- scacchite (MnCl2) in R-3m: DFT (LDA) spin magnetic moment μS on the manganese atom 4.17 Bohr magnetons
- cubic BaF2 in Fm-3m: PBE0 C33 92.9 GPa, C44 25.6 GPa, C66 25.6 GPa [experiment: C44 = 25.3 GPa (293 K)]
- zinc-blende GaSb in F-43m, on the r2SCAN+rVV10 structure: DFT-HSE06 theoretical band gap 0.9 eV [experiment: band gap = 0.72 eV (sphalerite)]
- monoclinic Ca4GdO(BO3)3 in Cm: optB88-vdW average volume per atom 13 Å3/atom [experiment: volume = 12.49 Å³/atom (diffraction)]
- monoclinic GaBr3 in P21/c: DFT-PBEsol ΔEf -0.8 eV atom⁻¹ [experiment: GaBr3 (phase not stated): formation enthalpy = -1.002 eV/atom (298 K)]
- NbRh3 in Pm-3m: DFT-r2SCAN average volume per atom 14 Å3/atom [experiment: volume = 14.43 Å³/atom (diffraction)]
- rock-salt NaCl in Fm-3m: r2SCAN+D4 theoretical smallest valence-to-conduction band separation at the same k-point 6.01 eV [experiment: band gap = 8.6 eV (298 K)]
- cubic BAs in F-43m: revPBE+D3 (remark: without LO-TO splitting) highest-frequency Γ mode without LO–TO splitting 710 cm^-1 [experiment: highest zone-centre phonon = 698 cm⁻¹ (zinc blende, single crystal, 294 K, Raman spectroscopy)]
- LiLuF4 in I41/a: PBE+D3 unit-cell edge length a 5.143 Å, lattice parameter c 10.599 Å [experiment: a = 5.132, c = 10.59 Å (scheelite type)]
- monoclinic La2O2(SO4) in C2/c: optB88-vdW unit-cell edge length a 14.401 Å, length of lattice vector b 4.295 Å, lattice parameter c 8.405 Å, lattice parameter β 107.10 deg [experiment: a = 14.362, b = 4.288, c = 8.391 Å (single crystal, single-crystal diffraction, on the paper's own axes)]
- orthorhombic Cs2CuCl4 in Pnma: DFT-PBEsol unit-cell edge length a 9.739 Å, length of lattice vector b 7.528 Å, lattice parameter c 12.121 Å [experiment: a = 9.76, b = 7.609, c = 12.397 Å (diffraction, on the paper's own axes)]
- tetragonal BiOBr: r2SCAN+D4 unit-cell edge length a 3.919 Å, lattice parameter c 8.274 Å [experiment: a = 3.928, c = 8.116 Å (tetragonal)]
- L21 Ru2VGe: DFT (LDA) unit-cell edge length a 5.909 Å
- rhombohedral Bi2Te3 in R-3m: vdW-DF2 average volume per atom 40 Å3/atom [experiment: volume = 33.87 Å³/atom (diffraction)]
- EuSe2 in I4/mcm: DFT (LDA) (remark: in its own antiferromagnetic order) magnetic moment 0.0 μB/atom [experiment: saturation moment per atom = 2.333 μB (tetragonal, single crystal, in a saturating field, 2 K, isothermal magnetisation)]
- C14 ScMn2 in P63/mmc: vdW-DF2 unit-cell edge length a 4.946 Å, lattice parameter c 8.321 Å [experiment: a = 5.033, c = 8.278 Å (MgZn2 type (C14))]
- GdRh in Pm-3m: optB86b-vdW ΔEf -0.8 eV atom⁻¹ [experiment: formation enthalpy = -140 kJ/mol (give or take 0.022, by direct synthesis calorimetry)]
- tetragonal FeSb2O4 in P42/mbc: AM05 spin magnetic moment μS on the iron atom 3.29 Bohr magnetons [experiment: ordered moment = 3.8 μB (for Fe, 4.2 K, neutron powder diffraction)]
- TiCl4 in P21/c: PBE+D3 average volume per atom 30 Å3/atom [experiment: volume = 29.62 Å³/atom (150 K, diffraction)]
- hexagonal Ti2CS in P63/mmc: MS2 unit-cell edge length a 3.194 Å, lattice parameter c 11.212 Å [experiment: a = 3.21, c = 11.22 Å (MAX phase)]
- Cs2ZnGe3S8 in P21/c, on the r2SCAN+rVV10 structure: DFT-HSE06 (remark: it relaxed far from the starting structure) theoretical band gap 3.2 eV [experiment: Cs2ZnGe3S8 (phase not stated): band gap = 3.32 eV]
- tetragonal Rh2TiSn in I4/mmm: DFT-r2SCAN average volume per atom 16 Å3/atom
- Nb3Se5Cl7 in P21/m, on the r2SCAN+rVV10 structure: PBEsol-1/2 theoretical band gap 1.2 eV [experiment: band gap = 1.49 eV (monoclinic, 300 K)]
- hexagonal BaMnO3 in P63mc: r2SCAN+D4 (remark: the highest polar mode's) ωTO(Γ) 615 cm^-1